MoS8W3 (space group #44), -3% biaxial strain in the (010) plane, other dimensions held; GFN1-xTB (tight binding); reciprocal of the direction-averaged inverse hole effective mass: 1.101 m₀
ZrTi2VSi4 (space group Pmmm); r2SCAN meta-GGA; cell parameter a: 3.608 Å; b: 4.349 Å; lattice parameter c: 7.589 Å; ρ: 4.884 g/cm³; nearest-neighbor distance averaged over all atoms: 2.581 Å; shortest Si–X distance (X in the first shell): 2.535 Å
InN5Sc4 (space group #12), -0.8% uniaxial strain along [001]; GGA-PBEsol; calculated direct gap E_g,dir: 1.278 eV
O9PbSr2Ti3 (space group #123), at 8 GPa; TPSS; m_e*: 0.59 m₀
Sc5N4P (space group C2/m), -1% uniaxial strain along [010]; GGA-PBE; average volume per atom: 13.0 Å3/atom
SnGeSeTe (space group R3m); r2SCAN meta-GGA (remark: doubtful); reciprocal of the direction-averaged inverse hole effective mass: 0.228 m₀
AlGaN2 (space group #160), +2% biaxial strain in the (0001) plane; GGA-PBE; average volume per atom: 11.6 Å3/atom
sodium hexachlorostannate(IV) (space group #128); GGA-PBE; m_e*: 0.74 m₀
HfO8TiZr2 (space group #35), +2.4% biaxial strain in the (001) plane; GGA-PBEsol; calculated direct gap E_g,dir: 2.541 eV
Ag2F6NaV (space group #14); PBE+U; cell parameter a: 5.794 Å; b: 5.868 Å; lattice parameter c: 10.14 Å; angle between the a and c axes of the conventional cell: 124.4 degrees
Ga2SeTe (space group #160); r²SCAN+D3(BJ); cell parameter a: 3.921 Å; lattice parameter c: 24.71 Å; ρ: 5.241 g/cm³; nearest-neighbor distance averaged over all atoms: 2.496 Å; shortest Se–X distance (X in the first shell): 2.511 Å; first-shell Se bond distance (max.): 2.511 Å
AlB2-type holmium diboride, +2% biaxial strain in the (0001) plane; MACE-MPA-0 (machine-learned potential); average volume per atom: 12.1 Å3/atom; vs measured: unstrained HoB2 (P6/mmm): volume = 11.85 Å³/atom (diffraction)